crystal	symmetry	case	functional	result	experiment
orthorhombic AgCu3Nb6	Amm2	-2.25% biaxial strain in the (010) plane	PET-OMat-S (machine-learned potential)	energy relative to the unstrained cell 14.57 meV/atom; mean in-plane stress, positive in tension -6.568 GPa	-
rhombohedral TeO3 (tellurium trioxide)	R-3c	at 4 GPa	PBEsol	volume 11.2 Å³/atom	TeO3 (R-3c) at ambient pressure: volume = 11.27 Å³/atom (diffraction)
BeTe	F-43m	+1.5% uniaxial strain along [001]	N12-SX	calculated band gap 2.68 eV	unstrained BeTe (zinc blende, F-43m): band gap = 2.8 eV (300 K, indirect, optical reflection)
orthorhombic PdV	Pmma	+1.5% uniaxial strain along [100]	r2SCAN	volume 14.0 Å³/atom	-